DFT results

- alpha-molybdenum monoboride: MACE-MPA-0 (machine-learned potential) formation energy per atom -0.5 eV per atom; vs measured: formation enthalpy -104 kJ/mol (at 298 K)
- Nb-Zn-Pt compound NbZnPt2 (#123): DFT (PBEsol) bulk modulus K 226 GPa